Calculated properties

* FNb2O7Sb (Cmmm), biaxial ε_∥ = +3%, (001) plane: HSE06 hybrid DFT electron effective mass m* 0.31 m0
* Ge (Ia-3): PET-MAD-S 1.6 (machine-learned potential) cell volume per atom 21 Å³/atom [expt.: Ge (Fd-3m): volume = 22.63 Å³/atom (298 K, diffraction)]
* M-GdNbO4, +1% [010] uniaxial strain: HSE06 hybrid DFT hole eff. mass (directional harmonic avg.) 1.566 m0, largest local spin magnetic moment μ_spin 6.939 μ_B
* As2BiGa4N (R3m): PET-OMat-S (machine-learned potential) lowest zone-centre optic mode frequency (negative when imaginary) 28.30 1/cm
* C4H9NO2Se (P-1), -1% uniaxial strain along [010]: r2SCAN+D3(BJ) elastic strain energy 0.132 meV per atom, uniaxial stress σ (positive in tension) -0.500 GPa
* CaLaZn (I4mm), +1.6% [100] uniaxial strain: r2SCAN meta-GGA c lattice constant 13.61 angstrom, theoretical density 4.374 g/cm^3, mean distance to the closest neighbouring atom 3.180 angstrom, shortest Zn–neighbor distance in the first coordination shell 3.178 angstrom, longest Zn bond length in the first coordination shell 3.185 angstrom, average Poisson strain -0.384 %
* Hf2SnGeO8 (Pmmn): DFT (PBEsol) hole eff. mass (directional harmonic avg.) 1.694 m0, energy difference ΔE with respect to the Immm ordered configuration 27.76 meV per atom
* AuCa2Pt (Amm2): r2SCAN+SOC density of states N(E) averaged over approximately E_F ± 0.2 eV 0.348 states/eV per atom, average electron speed at the Fermi level 6.660 10⁵ m/s
* NiVO4 (P2/c), on the lattice of FeVO4: r2SCAN meta-GGA mean distance to the closest neighbouring atom 1.836 angstrom, average of the 6 shortest interatomic distances from the Ni site 1.981 angstrom
* Hf4LaO14Y3 (R-3m): DFT (PBEsol) theoretical smallest valence-to-conduction band gap at the same k-point 3.427 eV
* NaSbSr (P63/mmc): AM05 cell volume per atom 31 Å³/atom
* GeHfO4 (Cmmm), biaxial ε_∥ = -3.6%, (100) plane: MACE-MPA-0 (machine-learned potential) cell volume per atom 11 Å³/atom [expt.: unstrained GeHfO4 (I41/a): volume = 10.34 Å³/atom (diffraction)]